Calculated properties

## Zn3HgSeTe3 (space group Pmm2)
r²SCAN+D3(BJ)-ATM results
remark: doubtful
low-frequency dielectric constant: 13

## CsInI2 (space group R-3m)
GGA-PBEsol results
average volume per atom: 47 Å³ per atom

## Ru4Al3In9 (space group P1), +1.2% biaxial strain in the (001) plane
r2SCAN meta-GGA results
average volume per atom: 21 Å³ per atom

## LiTl2GaF6 (space group P-3m1)
PET-MAD-S 1.6 (machine-learned potential) results
incompressibility: 31 GPa

## ordered Rb2Se0.5Te0.5 (space group R-3m)
r²SCAN+D3(BJ) results
calculated smallest direct gap: 2.313 eV

## SnPb3Te4 (space group Cmmm)
GGA-PBEsol results
remark: without LO-TO splitting
top zone-centre optical mode: 110 cm-1
measured: Sn0.25Pb0.75Te (alloy, Fm-3m): highest zone-centre phonon 35.7 cm⁻¹ (film, 300 K, infrared reflectivity)

## PdCa2Ge (space group Amm2)
r2SCAN meta-GGA results
electron-phonon mass enhancement parameter λ: 0.593
electron mean free path λ (300 K): 3.989 nm

## AlIn3Si2S2 (space group C2)
GGA-PBEsol results
remark: doubtful
mean high-frequency relative permittivity: 11.72
long-wavelength index of refraction (isotropic average): 3.424

## ordered Hg0.25Mg0.75Se (space group Amm2)
r²SCAN+SOC results
remark: doubtful: it includes the strain energy of another functional's geometry
E_form: -1.2 eV/atom

## WZrNb (space group Imma)
HSE06 hybrid DFT results
θD from elastic constants: 296.2 K

## CrMn2Pt (space group P4/mmm)
r2SCAN meta-GGA results
remark: doubtful: it relaxed to a cell whose proportions differ from the given one's by over 8%
minimum optical phonon frequency ω_min at the Γ point (imaginary modes negative): 117.9 cm-1

## NaLi2InP2 (space group P-3m1)
PET-OMat-S+D3(BJ) (machine-learned potential) results
minimum optical phonon frequency ω_min at the Γ point (imaginary modes negative): -102.6 cm-1

## In2ZnS2Se2 (space group P1)
SCAN0 results
calculated smallest direct gap: 3.056 eV

## Au2Hf (space group P6/mmm), in the HfCu2 lattice
r2SCAN meta-GGA results
minimum optical phonon frequency ω_min at the Γ point (imaginary modes negative): -36.30 cm-1

## SnV3C2 (space group P6_3/mmc)
MS0 results
E_form: -0.4 eV/atom

## Ga3Al3P2Bi4 (space group P3m1)
DFT-LDA results
average volume per atom: 27 Å³ per atom

## C40 vanadium disilicide (space group P6_222), +1.2% uniaxial deformation along [11-20]
GGA-PBEsol results
DOS within ~0.2 eV of EF: 0.581 states/eV per atom
strain energy Es: 2.027 meV/atom
tension-positive uniaxial stress: 4.346 GPa

## PdFe3O (space group Pm-3m)
MS-PBEl results
average volume per atom: 12 Å³ per atom

## SnAgSb (space group F-43m)
GGA-PBEsol results
E_form: 0.0 eV/atom

## Li2Cd2PBi (space group R3m)
GGA-PBEsol results
DOS within ~0.2 eV of EF: 0.051 states/eV per atom
Hill-averaged shear modulus GH: 23.28 GPa
E_VRH: 59.73 GPa
elastic stiffness constant C11: 74.54 GPa
elastic stiffness constant C12: 33.89 GPa
elastic stiffness constant C13: 26.71 GPa

## tetragonal BiOBr (space group P4/nmm)
r2SCAN meta-GGA results
E_form: -1.3 eV/atom
measured: formation enthalpy -297 kJ/mol

## InTlNa2Br4 (space group P2/m), -3% uniaxial deformation along [100]
N12 results
calculated energy band gap: 2.5 eV

## Ge5SSe2Te2 (space group R3m)
r2SCAN meta-GGA results
remark: doubtful: it relaxed to a cell whose proportions differ from the given one's by over 8%
elastic stiffness constant C13: 20.91 GPa
elastic stiffness constant C33: 25.88 GPa
elastic stiffness constant C44: 27.73 GPa
VRH Poisson's ratio: 0.227
polycrystalline longitudinal elastic wave velocity vl: 3.365 km/s
speed of sound (shear waves, polycrystal): 2.000 km/s

## Li2KCsO2 (space group Cm), in the CsKIn2O2 lattice
HSE06 hybrid DFT results
mean NN distance: 2.220 Å
mean distance d_avg of the 3 nearest atoms from the Li site: 1.957 Å